First-principles data

HSE06+D3(BJ) predicts that tantalum diselenide [R-3m] has a volume of 21 Å³ per atom. Experiment gives TaSe2 (P63/mmc) a volume of 21.75 Å³/atom (diffraction).